Q: What does PBEsol give for a (010) slab of orthorhombic lanthanum tin germanide (La5Sn2Ge) [Pbam, orthorhombic] (6.3 Å thick)?
A: The electronic density of states near the Fermi level (within about 0.2 eV) is 1.286 states/eV per atom.

Task: estimate the HISS result for a slab cut parallel to the (11-20) plane of Ru-Ag-Cu compound RuAgCu2 (ca. 8 Å thick, outermost silver exchanged for rhodium).
Answer: work function 4.5 eV

Task: estimate the r2SCAN result for a substitutional N impurity at the C site (site 1 of 2) in hexagonal tantalum gallium carbide (Ta4GaC3) [P63/mmc, hexagonal] (16.7% N substitution).
Answer: electronic density of states near the Fermi level (within about 0.4 eV) 0.305 states/eV per atom

Task: estimate the PBEsol+D3(BJ) result for tetragonal Li3PSe4 [I-42m, tetragonal] (remark: doubtful: it relaxed to a cell whose proportions differ from the given one's by over 8%).
Answer: median photon energy of the optical transitions 5.206 eV

Q: What does r2SCAN give for tetragonal Y-Cu-Al-Ga compound YCu4AlGa [I-4m2, tetragonal]?
A: The atomic volume is 15 A^3/atom.

Task: estimate the PBEsol result for hexagonal Fe6SiGe2 [P-62m, hexagonal].
Answer: net spin moment 1.3 μB per atom

Q: What does PBEsol give for monoclinic InB4P5 [Cm, monoclinic]?
A: The electronic density of states near the Fermi level (within about 0.4 eV) is 0.119 states/eV per atom.

Q: What does PET-OMAD-S+D3(BJ) (machine-learned potential) give for monoclinic MoW2Se4Te2 [Cm, monoclinic]?
A: The atomic volume is 20 A^3/atom.

Q: What does mBEEF give for zinc-blende InP(110) surface [F-43m, cubic] (6.2 Å thick) (remark: doubtful: it includes the strain energy of another functional's geometry)?
A: The surface energy is 0.7 J m⁻².
In experiments on the (110) surface of InP (F-43m), the surface energy is 0.86 J/m² (single crystal, (110) face, indentation bend fracture).

Q: What does HSE06 give for a substitutional vanadium impurity at the W site in cubic tungsten lead oxide (WPbO4) [P213, cubic] (1-in-4 replacement)?
A: The calculated widest DOS gap near the Fermi level E_F is 4.426 eV, the calculated electronic gap between occupied and empty levels is 0.000 eV, the total magnetic moment per cell is 1 Bohr magnetons and the highest spin magnetic moment among all atomic sites is 0.424 Bohr magnetons.
When undoped WPbO4 (I41/a) is measured, the optical gap is 4.2 eV (room-temperature reflectance maximum).

Q: What does PBEsol+SOC give for Rh substituting for Nb in ferroelectric LiNbO3 [R3c] (1 in 8)?
A: The total magnetic moment per cell is 1.969 Bohr magnetons, the highest spin magnetic moment among all atomic sites is 0.940 Bohr magnetons and the largest magnitude of the atomic orbital moment μ_L is 0.212 Bohr magnetons.

Q: What does r2SCAN give for a substitutional Mg impurity at the In site in orthorhombic ordered In0.25Ga0.5Al0.25P [Pmm2, orthorhombic] (1-in-4 replacement)?
A: The lattice constant a is 3.926 Å, the b is 3.888 Å, the lattice constant c is 11.27 Å, the mean dopant-site bond length (CN = 4) is 2.500 Å and the ΔV/V (per-atom volumes) is -0.478 %.

Q: What does r2SCAN give for Fe substituting for V (8-fold site) in V5Si3 [P63/mcm] (1 in 20)?
A: The lattice constant a is 7.087 Å, the lattice constant c is 4.799 Å, the mean dopant-site bond length (CN = 8) is 2.436 Å and the ΔV/V (per-atom volumes) is 0.041 %.

Task: estimate the r2SCAN-L result for a substitutional Sb impurity at the Si site (8-fold site) in tetragonal calcium nickel silicide (CaNi4Si6) [I-42m, tetragonal] (1-in-18 replacement).
Answer: electronic density of states near the Fermi level (within about 0.4 eV) 0.367 states/eV per atom

Q: What does WC give for orthorhombic La-Ni-Au compound La2Ni2Au [Cmmm, orthorhombic]?
A: The electronic density of states near the Fermi level (within about 0.4 eV) is 0.795 states/eV per atom.

Task: estimate the mBEEF result for SnWMoS6 [Cm].
Answer: reciprocal of the direction-averaged inverse hole effective mass 1.439 m₀